According to DFT-PBEsol, orthorhombic IrCu₅Al₆ intermetallic (Pmmm) has a formation energy of -0.33 eV/atom.
At the DFT-r2SCAN level, an ultrathin sheet of ZrSSe (isotropic in-plane strain of +3%) shows a mean electron effective mass of 0.60 m_e.
According to DFT-PBEsol, glaserite K₃NaS₂O₈ (+2.4% biaxial (101̄0) strain at constant perpendicular cell length) (remark: without LO-TO splitting) has a highest zone-center phonon frequency of 1148 cm-1.
At the PET-OMAD-S (machine-learned potential) level, monoclinic Nb₂Se₃ (niobium selenide) (P2₁/m) (uniaxial ε_[100] = +2.4%, ε⊥ = 0) shows an energy relative to the unstrained cell of 4.128 meV/atom and a uniaxial stress, positive in tension of 2.661 GPa.
According to PET-OMAD-S+D3(BJ) (machine-learned potential), monoclinic CaCdBr₄ (calcium cadmium bromide) (P2/m) (uniaxial strain ∥ [001]: +1.5%) has a volume of 28.3 Å³/atom.
At the HSE03 level, CLYC (Cs₂LiYCl₆) shows a calculated band gap of 6.12 eV. In experiments on it, the band gap is 7.5 eV (estimate from optical spectroscopy).
According to DFT-r2SCAN, matlockite-type SrFBr (P4/nmm) (remark: doubtful) has a hole mass (harmonic mean over directions) of 1.286 m_e.
According to DFT-PBEsol, trigonal MnRuCo₂Si₂ (manganese ruthenium cobalt silicide) (P3̄m1) has a density of states within about 0.2 eV of the Fermi level of 0.429 states/eV per atom, a spin polarisation near the Fermi level of 76.77 % and a largest spin moment on one atom of 3.025 μB.
According to r2SCAN+rVV10, cubic Mn₃Ga intermetallic (Pm3̄n) (remark: not the ground state; doubtful: it includes the strain energy of another functional's geometry) has a formation energy of 0.20 eV/atom.
At the MACE-MPA-0 (machine-learned potential) level, Pt6ZnIn (P4/mmm) shows a formation energy of -0.34 eV/atom.
According to DFT-r2SCAN, rhombohedral KLiTaNbO₆ (R3) has a calculated smallest direct gap of 3.092 eV.
According to DFT-r2SCAN, monoclinic Ga₃As₂Sb (Cm) (cell parameters taken from In₃As₂Sb) has a mean distance to the nearest neighbour of 2.664 Å and a mean distance from the Ga site to its 4 nearest neighbours of 2.712 Å.
According to GW (G0W0@PBE), monoclinic SnSSe (P2₁/m) has a calculated smallest direct gap of 1.387 eV.
According to DFT-PBE, Mg2SnGeO6 (R3) has a calculated band gap of 2.96 eV.
According to DFT-PBE, hexagonal EuAgBi intermetallic (P6₃/mmc) (biaxial ε∥ = +1%, (0001) plane) (remark: doubtful) has a density of states within about 0.2 eV of the Fermi level of 0.148 states/eV per atom and a spin polarisation near the Fermi level of 45.57 %.
According to DFT-PBEsol, orthorhombic BaPbZr₂O₆ (barium lead zirconium oxide) (Amm2) has a volume of 14.6 Å³/atom.